| formula | symmetry | case | theory | remark | result | lab value |
|---|---|---|---|---|---|---|
| face-centered cubic Ir | - | +1.5% (001) biaxial strain | optB88-vdW | - | average DOS within approximately ±0.2 eV of the Fermi level 1.004 states/eV per atom; avg. Fermi velocity v_F 7.448 10⁵ m/s; unscreened plasma energy averaged over polarisation directions 10.31 eV; bare in-plane plasma frequency ω_p,ab 10.38 eV; bare c-axis plasma frequency ω_p,c 10.17 eV; orientationally averaged ρλ figure of merit 3.737 10⁻¹⁶ Ω m² | Ir (Fm-3m): product of resistivity and mean free path 3.8 10⁻¹⁶ Ω m² (film, 295 K, by Fuchs' model, Fuchs-Sondheimer fit of resistivity against thickness) |
| D022 TiAl3 | I4/mmm | +1% uniaxial strain along [110] | DFT (PBE) | - | average DOS within approximately ±0.2 eV of the Fermi level 0.461 states/eV per atom; avg. Fermi velocity v_F 4.444 10⁵ m/s; energy relative to the unstrained structure 1.053 meV per atom; σ (uniaxial, tension positive) 2.455 GPa | - |
| 2H-Ag | - | -0.5% (0001) biaxial strain | DFT (PBE) | - | average DOS within approximately ±0.2 eV of the Fermi level 0.293 states/eV per atom; avg. Fermi velocity v_F 13.12 10⁵ m/s; unscreened plasma energy averaged over polarisation directions 8.911 eV; bare in-plane plasma frequency ω_p,ab 8.909 eV; bare c-axis plasma frequency ω_p,c 8.914 eV; orientationally averaged ρλ figure of merit 8.605 10⁻¹⁶ Ω m² | unstrained Ag (Fm-3m): plasma energy 9.2 eV (optical constants), plasma energy 9.2 eV (Drude plasma energy); unstrained Ag (phase not stated): plasma energy 9.01 eV (Drude fit to measurements, epsilon infinity taken as 1) |
| TaAs | P-62m | - | DFT-LDA | - | average DOS within approximately ±0.2 eV of the Fermi level 0.380 states/eV per atom | - |
| WC-type ZrTe | - | uniaxially strained by -2.4% along [0001] | DFT (PBEsol) | - | average DOS within approximately ±0.2 eV of the Fermi level 0.166 states/eV per atom; avg. Fermi velocity v_F 3.015 10⁵ m/s; energy relative to the unstrained structure 5.448 meV per atom; σ (uniaxial, tension positive) -3.079 GPa | - |
| RuNi | P-3m1 | - | DFT (PBEsol) | - | average DOS within approximately ±0.2 eV of the Fermi level 1.447 states/eV per atom; avg. Fermi velocity v_F 2.753 10⁵ m/s | - |
| body-centered cubic Li | - | -4.5% (001) biaxial strain | r2SCAN meta-GGA | - | average DOS within approximately ±0.2 eV of the Fermi level 0.450 states/eV per atom; avg. Fermi velocity v_F 9.031 10⁵ m/s; unscreened plasma energy averaged over polarisation directions 6.921 eV; bare in-plane plasma frequency ω_p,ab 6.944 eV; bare c-axis plasma frequency ω_p,c 6.876 eV; orientationally averaged ρλ figure of merit 9.674 10⁻¹⁶ Ω m² | unstrained Li (Im-3m): plasma energy 6.4 eV (Drude fit to optical data), plasma energy 6.4 eV (by fitting optical data) |
| rock-salt TaC | - | - | r2SCAN meta-GGA | - | average DOS within approximately ±0.2 eV of the Fermi level 0.304 states/eV per atom; avg. Fermi velocity v_F 9.963 10⁵ m/s; unscreened plasma energy averaged over polarisation directions 8.449 eV; orientationally averaged ρλ figure of merit 6.980 10⁻¹⁶ Ω m² | plasma energy 7.9 eV (fit to optical phase data) |
| B2 PdCu | - | +2% axial strain along [110] at fixed cross-section | DFT-LDA | doubtful | average DOS within approximately ±0.2 eV of the Fermi level 0.704 states/eV per atom | - |
| L12 PtCu3 | - | - | DFT (PBEsol) | doubtful | average DOS within approximately ±0.2 eV of the Fermi level 0.474 states/eV per atom; avg. Fermi velocity v_F 5.085 10⁵ m/s | - |
| AlB2-type MgB2 | - | -1.6% (11-20) biaxial strain | DFT (PBEsol) | - | average DOS within approximately ±0.2 eV of the Fermi level 0.230 states/eV per atom; avg. Fermi velocity v_F 8.527 10⁵ m/s; unscreened plasma energy averaged over polarisation directions 7.287 eV; orientationally averaged ρλ figure of merit 8.629 10⁻¹⁶ Ω m²; energy relative to the unstrained structure 5.862 meV per atom; direction-averaged in-plane stress σ_ip (positive for tension) -6.510 GPa | MgB2 (P6/mmm): plasma energy 6.3 eV (roughly, along c, from the spectral weight below 1.7 eV, at room temperature, by ellipsometry and reflectivity, on a single crystal) |
| WRuRhAl | P4mm | - | r2SCAN meta-GGA | - | average DOS within approximately ±0.2 eV of the Fermi level 0.577 states/eV per atom; avg. Fermi velocity v_F 5.357 10⁵ m/s; unscreened plasma energy averaged over polarisation directions 6.023 eV; bare in-plane plasma frequency ω_p,ab 6.219 eV; bare c-axis plasma frequency ω_p,c 5.612 eV; orientationally averaged ρλ figure of merit 8.132 10⁻¹⁶ Ω m² | - |
| delta-TiH2 | - | - | r2SCAN meta-GGA | - | average DOS within approximately ±0.2 eV of the Fermi level 0.542 states/eV per atom; avg. Fermi velocity v_F 2.002 10⁵ m/s | - |
| SrCu2Ge2 | I4/mmm | - | r2SCAN meta-GGA | - | average DOS within approximately ±0.2 eV of the Fermi level 0.307 states/eV per atom | - |
| Be | P63/mmc | - | DFT (PBEsol) | - | average DOS within approximately ±0.2 eV of the Fermi level 0.075 states/eV per atom; unscreened plasma energy averaged over polarisation directions 5.810 eV; bare in-plane plasma frequency ω_p,ab 6.201 eV; bare c-axis plasma frequency ω_p,c 4.936 eV; orientationally averaged ρλ figure of merit 18.50 10⁻¹⁶ Ω m²; resistivity–mean free path product in the basal plane 16.64 10⁻¹⁶ Ω m² | - |
| WGe | P-6m2 | - | AM05 | - | average DOS within approximately ±0.2 eV of the Fermi level 0.314 states/eV per atom; avg. Fermi velocity v_F 4.808 10⁵ m/s | - |
| L12 Pt3Sn | - | -1% (001) biaxial strain | DFT (PBE) | - | average DOS within approximately ±0.2 eV of the Fermi level 0.287 states/eV per atom; avg. Fermi velocity v_F 3.215 10⁵ m/s | - |
| NiGa2 | P-3m1 | same cell size and shape as NiAl2 | r2SCAN meta-GGA | - | average DOS within approximately ±0.2 eV of the Fermi level 0.380 states/eV per atom | - |
| α-Sn | Fd-3m | +0.8% (110) biaxial strain | r2SCAN meta-GGA | - | average DOS within approximately ±0.2 eV of the Fermi level 0.035 states/eV per atom; energy relative to the unstrained structure 1.258 meV per atom; direction-averaged in-plane stress σ_ip (positive for tension) 0.691 GPa | - |
| AlB2-type ZrB2 | P6/mmm | P = 2.5 GPa | WC | - | average DOS within approximately ±0.2 eV of the Fermi level 0.102 states/eV per atom | - |
| TiTaC | P3m1 | same cell size and shape as TiWC | DFT (PBE) | - | average DOS within approximately ±0.2 eV of the Fermi level 0.868 states/eV per atom; avg. Fermi velocity v_F 2.933 10⁵ m/s | - |
| cubic Laves phase LaIr2 | - | - | r2SCAN meta-GGA | - | average DOS within approximately ±0.2 eV of the Fermi level 0.499 states/eV per atom | - |
| LiAl3 | Pm-3m | same cell size and shape as RhAl3 | r2SCAN meta-GGA | - | average DOS within approximately ±0.2 eV of the Fermi level 0.284 states/eV per atom; avg. Fermi velocity v_F 12.34 10⁵ m/s | - |
| α-Sc | - | P = 1.5 GPa | r2SCAN meta-GGA | - | average DOS within approximately ±0.2 eV of the Fermi level 1.873 states/eV per atom; avg. Fermi velocity v_F 2.422 10⁵ m/s; unscreened plasma energy averaged over polarisation directions 3.882 eV; bare in-plane plasma frequency ω_p,ab 3.143 eV; bare c-axis plasma frequency ω_p,c 5.044 eV; orientationally averaged ρλ figure of merit 8.959 10⁻¹⁶ Ω m² | - |